According to HSE06, Mg4Ag5Bi(110) surface (space group P4/mmm) (film 7.1 angstroms in thickness) has a calculated Eg of 0.00 eV.
At the r2SCAN level, Cr8Ru5(10-11) surface (space group R-3m) (film 11.8 angstroms in thickness) shows a calculated Eg of 0.00 eV.
According to AK13, Mg3Be3NiO8 (space group C2/m) has a calculated Eg of 2.11 eV.
According to HSE12, BaTiS4 (space group C2/c) has a calculated Eg of 2.52 eV.
According to PBEsol, ZnCdGaNO2 (space group P2_1) has a calculated Eg of 0.57 eV.
According to HISS, the (010) surface of YbPtGe (space group Pnma) (6.5 Å film) has a calculated Eg of 0.00 eV. In experiments on bulk YbPtGe (Pnma), the band gap is 0 eV (a metal, no gap).
At the LDA level, a thin film exposing the (001) face of MgY2Se3 (around 9 Å in thickness, indices relative to the ordered structure's axes, outermost Y exchanged for Lu) shows a calculated Eg of 0.00 eV.
According to rVV10, a two-dimensional crystal of TaMoS4 (space group Pmma) (number of layers: 1) has a calculated Eg of 0.00 eV.
At the PBEsol level, La3Mn2N5 (space group Immm) (remark: not the ground state) shows a calculated Eg of 0.00 eV.
At the HSE06 level, a thin film exposing the (100) face of NiS2 (t ≈ 9 Å, outermost S atoms replaced with O) shows a calculated Eg of 0.00 eV.
According to HSE06, ZrNb4Mn5(110) surface (space group P4/mmm) (film 4.3 angstroms in thickness) has a calculated Eg of 0.00 eV.
At the HSE06 level, the (10-10) surface of Li3CeSb2 (space group P-3m1) (15.7 Å film) shows a calculated Eg of 0.44 eV.
According to HSE06, a (110) film of Mg4In3Ga2 (about 8 Å thick (on the ordered crystal's own axes), with Al for the outermost In) has a calculated Eg of 0.00 eV.
According to PBEsol, YInSnBr6(11-20) surface (space group P312) (film 11.1 angstroms in thickness) has a calculated Eg of 2.69 eV.
According to mBEEF, the (100) surface of CoPTe (space group Pca21) (11.6 Å film) has a calculated Eg of 0.35 eV.
At the PBEsol level, LaAgInGa(110) surface (space group F-43m) (film 12.6 angstroms in thickness) shows a calculated Eg of 0.00 eV.